Calculations on cubic Cs₂CuYBr₆ (space group Fm3̄m, No. 225) with r2SCAN+SOC (remark: without LO-TO splitting) yield a top optical phonon of 188 cm-1. Calculations on orthorhombic ordered AlP₀.₇₅As₀.₂₅ (space group Amm2, No. 38) with PET-OMAD-S (machine-learned potential) (remark: without LO-TO splitting) yield a top optical phonon of 423 cm-1. With PBE, we obtain for an isolated sheet of cobalt chloride (+3.6% biaxial strain in its plane) (remark: without LO-TO splitting) a top optical phonon of 226 cm-1. Calculations on HgZnTe2 (space group R3m) (+2.4% biaxial strain in the (0001) plane) with PBE (remark: without LO-TO splitting) yield a top optical phonon of 160 cm-1. With EAM (force field), we obtain for orthorhombic Fe₂PtNi (space group Cmmm, No. 65) (remark: without LO-TO splitting) a top optical phonon of 270 cm-1. Calculations on tetragonal BaTiO3 (space group P4mm) (at 2.5 GPa) with PET-OMat-S (machine-learned potential) (remark: without LO-TO splitting) yield a top optical phonon of 545 cm-1. Experimentally, BaTiO3 (P4mm) at ambient pressure has a highest zone-centre phonon of 515 cm⁻¹ (single crystal, Raman). Calculations on hexagonal Ga₆BSi₂ (space group P6̄2m, No. 189) with PET-OMat-S (machine-learned potential) (remark: without LO-TO splitting) yield a top optical phonon of 301 cm-1. With PBE, we obtain for trigonal ordered Sn₀.₂₅Si₀.₇₅C (space group P3m1, No. 156) (+2.25% biaxial strain in the (0001) plane, other dimensions held) (remark: without LO-TO splitting) a top optical phonon of 848 cm-1. Calculations on hexagonal bismuth tellurochloride (space group P6₃mc, No. 186) (+1.5% uniaxial strain along [0001]) with MACE-MPA-0+D3(BJ) (machine-learned potential) (remark: without LO-TO splitting) yield a top optical phonon of 212 cm-1. Calculations on cubic Cd₃GaN (space group Pm3̄m, No. 221) with AM05 (remark: without LO-TO splitting) yield a top optical phonon of 378 cm-1. With PBEsol, we obtain for L12 TiPt3 (space group Pm-3m) (-1.2% biaxial strain in the (001) plane) (remark: without LO-TO splitting) a top optical phonon of 188 cm-1. Calculations on monoclinic scandium aluminate (space group Cm, No. 8) with MACE-MPA-0 (machine-learned potential) (remark: without LO-TO splitting) yield a top optical phonon of 762 cm-1. Calculations on rhombohedral Hf₂Nb₃C₅ (space group R3̄m, No. 166) with MACE-MPA-0 (machine-learned potential) (remark: without LO-TO splitting) yield a top optical phonon of 659 cm-1. With PET-OMAD-S (machine-learned potential), we obtain for tetragonal Sc₂Ga₂AlN₅ (space group I4̄m2, No. 119) (remark: without LO-TO splitting) a top optical phonon of 722 cm-1. With r2SCAN, we obtain for rhombohedral Tl₃SbS₃ (space group R3m, No. 160) (+2.25% uniaxial strain along [11-20]) (remark: without LO-TO splitting) a top optical phonon of 323 cm-1. Experimentally, unstrained Tl3SbS3 (R3m) has a highest zone-centre phonon of 326 cm⁻¹ (powder, 77 K, infrared absorption). Calculations on tetragonal SnH (space group P4₂/mmc, No. 131) with PET-OMAD-S (machine-learned potential) (remark: doubtful: it relaxed to a cell whose proportions differ from the given one's by over 8%; without LO-TO splitting) yield a top optical phonon of 961 cm-1. Calculations on rhombohedral GaAlAsSb (space group R3m, No. 160) with PBE (remark: without LO-TO splitting) yield a top optical phonon of 310 cm-1. With PET-OMat-S (machine-learned potential), we obtain for tetragonal Fe₂PCl (space group P4̄m2, No. 115) (remark: without LO-TO splitting) a top optical phonon of 299 cm-1. With PET-OMat-S (machine-learned potential), we obtain for rhombohedral TiSiC₂ (space group R3m, No. 160) (remark: without LO-TO splitting) a top optical phonon of 733 cm-1. Calculations on an isolated sheet of boron nitride (-1.2% uniaxial strain along a shortest lattice vector) with Tersoff (force field) (remark: without LO-TO splitting) yield a top optical phonon of 1706 cm-1. With PBE, we obtain for MgCdSe2 (space group R3m) (+1% biaxial strain in the (10-10) plane) (remark: without LO-TO splitting) a top optical phonon of 263 cm-1. Calculations on an isolated sheet of indium monotelluride with PBE (remark: without LO-TO splitting) yield a top optical phonon of 195 cm-1. With PET-OMat-S (machine-learned potential), we obtain for tetragonal RuRhAg₂ (space group P4/mmm, No. 123) (remark: without LO-TO splitting) a top optical phonon of 199 cm-1. Calculations on t-selenium with PBEsol (remark: doubtful: it relaxed to a cell whose proportions differ from the given one's by over 8%; without LO-TO splitting) yield a top optical phonon of 201 cm-1. In experiments on it, the highest zone-centre phonon is 237 cm⁻¹ (trigonal, A1 Raman).